Formula  Space group  System  experiment  Method  Remark  Result
Zn2Cd4S3Te3  Cm, No. 8  (001) biaxial strain, ε = +1%  -  r²SCAN  -  volume 28.1 Å3/atom
NiMo2  I4/mcm, No. 140  (001) biaxial strain, ε = -1.6%  -  GGA-PBEsol  -  DOS near E_F (about ±0.2 eV) 1.047 states/eV per atom; energy difference ΔE with respect to the unstrained lattice 9.812 meV per atom; average in-plane normal stress (+ tensile, − compressive) -7.125 GPa
Cd6S5Se  P31m, No. 157  -  -  PET-OMat-S (machine-learned potential)  -  C44 14.94 GPa; Poisson's ratio (Voigt–Reuss–Hill average) 0.352; polycrystalline longitudinal elastic wave velocity v_l 3.950 km s⁻¹; polycrystalline transverse sound velocity 1.886 km s⁻¹; θ_D from the mean sound velocity 211.1 K
Ba2NCl  R-3m, No. 166  -  -  HSE06@PBE  -  calculated bandgap energy 2.05 eV
CoGe2  I4/mcm, No. 140  -  -  rVV10  -  DOS near E_F (about ±0.2 eV) 0.488 states/eV per atom
Ti3C2  P-3m1, No. 164  -  -  r²SCAN  -  calculated bandgap energy 0.00 eV
L12 Cu3Ag  -  -  -  r²SCAN  doubtful: the k-mesh, or the interpolation on it, may be too coarse  DOS near E_F (about ±0.2 eV) 0.326 states/eV per atom; mean Fermi velocity ⟨v_F⟩ 9.343 10⁵ m/s
Zn2Ga3Y3N2  R-3m, No. 166  -  -  PET-OMat-S (machine-learned potential)  -  volume 19.6 Å3/atom
C4H12Al2B12Cl12  P2_1/c, No. 14  under 3 GPa  C4H12Al2B12Cl12 (P21/c) at ambient pressure: volume = 15.47 Å³/atom (100 K, diffraction)  r2SCAN+D4  -  volume 12.9 Å3/atom
Ga4CuIr3La2  P-4m2, No. 115  (110) biaxial strain, ε = -1%  -  HSEsol  -  volume 18.4 Å3/atom
SnPbSeTe  P4mm, No. 99  uniaxial [001] strain of +3%  -  GGA-PBEsol  doubtful  energy difference ΔE with respect to the unstrained lattice 5.427 meV per atom
C6H4ClNO  P2_1, No. 4  -  -  CHGNet 0.3.0+D3(BJ) (machine-learned potential)  doubtful: it relaxed to a cell whose proportions differ from the given one's by over 8%  volume 10.9 Å3/atom
MnRh5  P-3m1, No. 164  -  -  GGA-PBEsol  -  lowest zone-center optical phonon frequency (negative if imaginary) 77.18 cm^-1
ScYSe  P4/nmm, No. 129  (001) biaxial strain, ε = +0.8%  -  r²SCAN  -  unit-cell parameter a 4.074 angstrom; lattice parameter c 8.010 angstrom; mass density 5.316 g/cm3; average nearest-neighbor distance ⟨d_NN⟩ 2.925 angstrom; min. Sc–1NN distance 2.881 angstrom; longest Sc bond length in the first coordination shell 2.893 angstrom
Ga2NiMg6  P-62m, No. 189  -  -  r²SCAN  -  volume 18.6 Å3/atom
Sn2PbS3  P-3m1, No. 164  [1-100] axis strained by -2.25%, remaining dimensions unchanged  -  r²SCAN  -  energy difference ΔE with respect to the unstrained lattice 4.197 meV per atom; tension-positive uniaxial stress -2.344 GPa